Calculated properties

When TaMnNiRh (I-4m2, #119) (+1.5% strain along [001], no Poisson relaxation) is calculated with hybrid DFT (HSE06) (remark: doubtful: it relaxed to a cell whose proportions differ from the given one's by over 8%), the DOS within ~0.4 eV of E_F is 0.329 states/eV per atom, the maximum spin magnetic moment on a single atom is 4.276 Bohr magnetons, the energy difference ΔE with respect to the unstrained lattice is 3.183 meV/atom and the σ_uniaxial (tensile > 0) is 4.810 GPa.

When CuAu-ordered CuAlS2 is calculated with DFT (r2SCAN), the volume is 18.3 Å^3/atom. Experiment gives CuAlS2 (I-42d) a volume of 18.57 Å³/atom (diffraction).

When In5Te6 (C2/m, #12) (biaxially strained by -4.5% in the (010) plane) is calculated with DFT (r2SCAN), the volume is 29.6 Å^3/atom.

When PtCo2PdNi4 (Pmmm) (-1% uniaxial strain along [100]) is calculated with PBEsol+SOC, the net spin moment is 0.87 Bohr magnetons per atom.

When CoFe7 (Fm-3m, #225) is calculated with r2SCAN+rVV10, the DOS within ~0.2 eV of E_F is 0.848 states/eV per atom, the spin polarization near the Fermi level is -72.29 % and the maximum spin magnetic moment on a single atom is 2.899 Bohr magnetons.

When Mn3Al2Sn (Cmmm, #65) is calculated with PET-OMat-S (machine-learned potential) (remark: without LO-TO splitting), the ω_max(Γ) is 333 cm^-1.

When C2H8FN4O4P (Cc, #9) (-0.8% uniaxial strain parallel to [001]) is calculated with HSE06+BSE, the E_b (lowest direct exciton) is 3.001 eV, the E_opt (first bright exciton) is 4.810 eV and the refractive index at 589 nm including excitonic effects is 1.697.

We ran DFT (r2SCAN) on Co4Pt5In (P4/mmm, #123) and found that its net spin moment is 1.00 Bohr magnetons per atom.